Compound  Space group  Case  Functional  Volume per atom [Å³ per atom]  expt.
Pb7S6Se  C2/m  -1% uniaxial strain along [001]  DFT (PBE)  27.4  -
PtS2  P-3m1  -  DFT-LDA  16.5  volume 18.26 Å³/atom (diffraction)
orthorhombic Ta₂W₂Mo  Fmm2  ε_[001] = -2.4%, uniaxial  EAM (force field)  16.4  -
monoclinic TaVSi₄  P2  -  PET-MAD-S 1.6 (machine-learned potential)  13.4  -
orthorhombic TiTaNbN₃  Pmm2  ε_[001] = -2%, uniaxial  PET-MAD-S 1.6 (machine-learned potential)  10.3  -
SrPb  Cmcm  -  DFT (PBE)  37.4  volume 35.66 Å³/atom (diffraction)
rhombohedral ordered In₀.₅Al₀.₅As₀.₅Sb₀.₅  R3m  -  WC  28.6  -
gamma-Li₃VO₄  -  ε_[001] = -3%, uniaxial  DFT (PBEsol)  10.6  unstrained Li3VO4 (Pmn21): volume 10.65 Å³/atom (diffraction)
hexagonal ordered ReS₀.₅Se₁.₅  P6̄m2  -  PBE+D3(BJ)  18.4  -
monoclinic ordered Ta₀.₅Nb₂.₅CN₂  C2/m  +1.6% biaxial strain parallel to (010)  DFT (PBE)  11.2  -
monoclinic ordered Ga₀.₅Al₀.₅Sb₀.₂₅As₀.₇₅  Cm  -  GFN1-xTB (tight binding)  23.9  -
PrMn2Ge2C  P4/mmm  -  MACE-MPA-0 (machine-learned potential)  15.0  -